Calculated properties

Crystal, Symmetry, System, Functional, Result, expt.
AlN, "F-43m, no. 216", -, PBE, length of lattice vector a 4.406 Å; calculated density 3.183 g/cc; avg. NN distance rNN 1.908 Å; average distance between Al and its 4 nearest neighbours 1.908 Å, "a = 4.38 Å (zincblende, 298 K); AlN (wurtzite, P63mc): density = 3.26 g/cm³ (300 K)"
InScZnO4, "R3m, no. 160", "Sn-on-In substitution, 1 of 4 replaced", PBEsol, length of lattice vector a 3.403 Å; length of lattice vector c 26.51 Å; average nearest-neighbor distance at the 6-coordinate dopant site 2.158 Å; volume change per atom 0.966 %, -
HfTaTe4, P2/m, -, PBE+D3(BJ), length of lattice vector a 6.498 Å; b lattice parameter 3.742 Å; length of lattice vector c 6.555 Å; calculated density 9.064 g/cc; avg. NN distance rNN 2.810 Å; β (conventional cell) 90.05 deg, -
chalcopyrite CuInSe2, -, -, PBE, length of lattice vector a 5.872 Å; length of lattice vector c 11.82 Å; calculated density 5.481 g/cc; avg. NN distance rNN 2.500 Å; shortest interatomic contact 2.447 Å, "a = 5.79, c = 11.62 Å (chalcopyrite), density = 5.65 g/cm³ (298 K)"
face-centered cubic Co, -, -, PBE, length of lattice vector a 3.517 Å; calculated density 9.000 g/cc; avg. NN distance rNN 2.487 Å; shortest interatomic contact 2.487 Å, "a = 3.545 Å (α, fcc, above 422 C), density = 8.8 g/cm³ (fcc, 298 K)"
L12 Pt3Mn, "Pm-3m, no. 221", -, PBE, length of lattice vector a 3.926 Å; calculated density 17.56 g/cc; avg. NN distance rNN 2.776 Å; shortest interatomic contact 2.776 Å, a = 3.9 Å (diffraction)
monoclinic La2SiO5, -, "Sb-on-Si substitution, 1 of 4 replaced", PBEsol, length of lattice vector a 9.299 Å; b lattice parameter 7.703 Å; length of lattice vector c 6.964 Å; average nearest-neighbor distance at the 4-coordinate dopant site 1.971 Å; volume change per atom 3.009 %, -
Sn2Se3S, -, "V substituting for Sn (next to 6 Se) in a sheet, 1 in 12", PBE, length of lattice vector a 7.611 Å; distance between the outermost atomic planes 3.232 Å; average nearest-neighbor distance at the 6-coordinate dopant site 2.556 Å; relative variation of the area per atom -1.055 %, -
ZnInAlO4, "R3m, no. 160", -, PBE, length of lattice vector a 3.292 Å; length of lattice vector c 25.92 Å; calculated density 5.552 g/cc; avg. NN distance rNN 1.968 Å; shortest interatomic contact 1.895 Å, -
LiIO3, "P3, no. 143", "Si-on-I substitution, 1 of 6 replaced", r2SCAN, length of lattice vector a 5.368 Å; length of lattice vector c 5.121 Å; average nearest-neighbor distance at the 3-coordinate dopant site 1.571 Å; volume change per atom -2.904 %, -
B2 FeRh, Pm-3m, -, PBEsol, length of lattice vector a 2.975 Å; calculated density 10.01 g/cc; avg. NN distance rNN 2.576 Å; shortest interatomic contact 2.576 Å, a = 2.986 Å (295 K)
Ta2WMoN4, "P-6m2, no. 187", "Hf-on-W substitution, 1 of 4 replaced", PBE, length of lattice vector a 2.902 Å; length of lattice vector c 11.66 Å; average nearest-neighbor distance at the 6-coordinate dopant site 2.210 Å; volume change per atom 0.828 %, -